{"compound": "orthorhombic BaHOBr(010)", "space_group": "Pnma", "system": "d_slab = 6.5 Å", "method": "HSEsol+SOC", "theoretical energy band gap [eV]": 5.23}
{"compound": "monoclinic Rb2PbSnGeSe4", "space_group": "Cm", "method": "HSE06", "theoretical energy band gap [eV]": 1.30}
{"compound": "orthorhombic Y2IrCoZn", "space_group": "Imm2", "method": "SOGGA", "mean density of states in a window of roughly ±0.4 eV centred on E_F [states/eV per atom]": 0.696}
{"compound": "monoclinic Ga2Ti2O7", "space_group": "P21/c", "system": "gallium-site zinc, site fraction 1/8", "method": "MACE-MPA-0 (machine-learned potential)", "substitution energy [eV]": 1.84}
{"compound": "rhombohedral Mg8LaSb6(10-11)", "space_group": "R-3", "system": "d_slab = 13.3 Å", "method": "r2SCAN", "E_vac − E_F [eV]": 3.84}
{"compound": "orthorhombic V2Fe3Pt3", "space_group": "C222", "method": "PBEsol", "remark": "doubtful", "mean density of states in a window of roughly ±0.4 eV centred on E_F [states/eV per atom]": 0.827, "spin polarization near E_F [%]": -38.67, "largest local magnetic moment (spin contribution) [Bohr magnetons]": 2.375}
{"compound": "tetragonal HfZrSn2S8(100)", "space_group": "I-4m2", "system": "d_slab = 8.3 Å", "method": "r²SCAN+D3(BJ)-ATM", "IP [eV]": 6.28}
{"compound": "trigonal In2GaNSb2(11-20)", "space_group": "P3m1", "system": "d_slab = 6.2 Å", "method": "r²SCAN+D3(BJ)+SOC", "electron affinity χ [eV]": 4.46}
{"compound": "HfTa2Al2", "system": "(100) thin film, ~11 Å thick, indexed on the ordered crystal's axes, outermost Al replaced by In", "method": "LDA", "E_vac − E_F [eV]": 4.56}
{"compound": "rhombohedral KScTl2I6", "space_group": "R3", "system": "iodine-site chlorine (site 1 of 2), site fraction 1/18", "method": "r2SCAN", "lattice parameter along the a axis [angstrom]": 8.441, "c [angstrom]": 21.32, "mean distance between the dopant and the closest atom [angstrom]": 2.447, "volume change per atom [%]": -1.917}
{"compound": "MgAgCl3", "space_group": "R-3", "system": "(11-20) surface, 13.0 Å film", "method": "r2SCAN", "electron affinity χ [eV]": 3.81}
{"compound": "Sc2CuSi3", "space_group": "Fmmm", "system": "Zn substituting for Cu, 1 in 6", "method": "r2SCAN", "substitution energy [eV]": 0.66}
{"compound": "monoclinic Mg4SnSiO8", "space_group": "C2/m", "system": "neutral tin-on-magnesium antisite (4-fold site), 28-atom supercell", "method": "HSE06", "avg. 1NN radial relaxation around the defect (+ outward, − inward) [angstrom]": 0.096, "greatest distance moved by any host atom [angstrom]": 0.242}
{"compound": "tetragonal BaScAu(100)", "space_group": "P4/nmm", "system": "d_slab = 7.2 Å", "method": "r2SCAN", "γ_surf [J m-2]": 0.76}
{"compound": "monoclinic Ta2Mo(100)", "space_group": "C2/m", "system": "d_slab = 12.0 Å", "method": "r²SCAN+SOC", "E_vac − E_F [eV]": 3.95}
{"compound": "cubic V6WGe", "space_group": "Pm-3", "method": "r²SCAN+SOC", "mean density of states in a window of roughly ±0.4 eV centred on E_F [states/eV per atom]": 0.862}
{"compound": "trigonal MgZn2N2(11-20)", "space_group": "P-3m1", "system": "d_slab = 6.6 Å", "method": "PBEsol", "γ_surf [J m-2]": 1.35}
{"compound": "cubic TiCu2Al", "space_group": "Fm-3m", "system": "aluminum-site cobalt, site fraction 1/8", "method": "PBEsol", "mean density of states in a window of roughly ±0.4 eV centred on E_F [states/eV per atom]": 0.452, "spin polarization near E_F [%]": -8.42, "largest local magnetic moment (spin contribution) [Bohr magnetons]": 1.146}
{"compound": "Ti5MnIr6", "space_group": "P2/m", "system": "V substituting for Ti (next to 8 Ir and 4 Ti), 1 in 10", "method": "PET-OMat-S (machine-learned potential)", "remark": "not the ground state", "substitution energy [eV]": 0.93}
{"compound": "kaliochalcite (KH3Cu2S2O10)", "system": "neutral oxygen vacancy (site 4 of 4), 36-atom supercell", "method": "PBEsol", "remark": "doubtful: the moment doesn't fit the electron count, so bands are partly filled on this k-mesh", "cell spin magnetic moment [Bohr magnetons]": 3.754, "largest local magnetic moment (spin contribution) [Bohr magnetons]": 0.629}
{"compound": "orthorhombic ZrIrGa2", "space_group": "Cmcm", "system": "zirconium-site scandium, site fraction 1/8", "method": "r2SCAN", "mean density of states in a window of roughly ±0.4 eV centred on E_F [states/eV per atom]": 0.455}
{"compound": "orthorhombic Ba2GaSe(001)", "space_group": "Cmcm", "system": "d_slab = 9.1 Å", "method": "r2SCAN", "E_vac − E_F [eV]": 2.10}
{"compound": "NiCo2S4", "space_group": "Fd-3m", "system": "neutral S-on-Ni antisite, 28-atom cell, from the pure elements", "method": "PBEsol", "E_f [eV]": 3.21}
{"compound": "orthorhombic V5Ru6Zn", "space_group": "Cmmm", "method": "PBEsol", "θ_D from the mean sound velocity [K]": 467.5}
{"compound": "trigonal SbSe2", "space_group": "P-3m1", "system": "atomically thin sheet, N = 5 layers", "method": "r²SCAN+rVV10", "E_vac − E_F [eV]": 5.46}
{"compound": "orthorhombic MgScTa", "space_group": "Fmm2", "method": "r2SCAN", "remark": "doubtful: the average over energy may be far from the value at the Fermi level itself, and can even change the other way", "mean density of states in a window of roughly ±0.4 eV centred on E_F [states/eV per atom]": 0.588}
{"compound": "rhombohedral Ta6VC7", "space_group": "R-3m", "method": "BEEF-vdW", "ΔH_f [eV/atom]": -0.59}
{"compound": "Ca3PdIn3Ge2", "space_group": "P31m", "method": "HSE06", "mean density of states in a window of roughly ±0.4 eV centred on E_F [states/eV per atom]": 0.256}
{"compound": "TlMnSbI6", "space_group": "P312", "method": "PBEsol+DMFT", "largest persistent d-electron local moment in the paramagnet [Bohr magnetons]": 4.868, "largest instantaneous d-shell magnetic moment [Bohr magnetons]": 4.881}
{"compound": "rhombohedral La2Y3(11-20)", "space_group": "R-3m", "system": "d_slab = 5.4 Å", "method": "r2SCAN", "theoretical energy band gap [eV]": 0.00}
{"compound": "tetragonal Li2TlAsS4(100)", "space_group": "I-42m", "system": "d_slab = 13.2 Å", "method": "HSE06", "theoretical energy band gap [eV]": 2.55}
{"compound": "GdFeO3-type YTiO3", "method": "vdW-DF2", "largest local magnetic moment (spin contribution) [Bohr magnetons]": 0.802, "expt.": "ordered moment = 0.753 μB (for Ti, the component along the 7.6 Å axis, at 2 K, by neutron diffraction, on a powder)"}